formula	space group	case	method	result	lab value
ScGaO<sub>3</sub>	Pnma	-0.75% uniaxial deformation along [001]	PET-MAD-S 1.6 (machine-learned potential)	energy relative to the unstrained structure 0.455 meV atom⁻¹; uniaxial normal stress (compression negative) -1.890 GPa	-
delafossite InCuO<sub>2</sub>	R-3m	at a pressure of 1.5 GPa	AM05	atomic volume 13.8 A^3/atom	InCuO2 (R-3m) at ambient pressure: volume = 13.60 Å³/atom (diffraction)